Simulation summary

Task: estimate the LDA (VWN) result for LiAuS2 [C2/m] (remark: doubtful: the gap is so narrow that the bands may be crossed or inverted).
Answer: computed band gap 0.1 eV

Q: What does GGA-PBEsol give for the (110) surface of MgTi2Mo [P4/mmm] (9.1 Å film)?
A: The computed band gap is 0.0 eV.

Task: estimate the HSE06@PBE result for TeZn.
Answer: computed band gap 2.1 eV
As measured, it has a band gap of 2.39 eV (2 K).

Q: What does HISS+SOC give for an AlAuNiZr(10-10) slab [P-3m1, No. 164] (7.4 Å film)?
A: The computed band gap is 0.0 eV.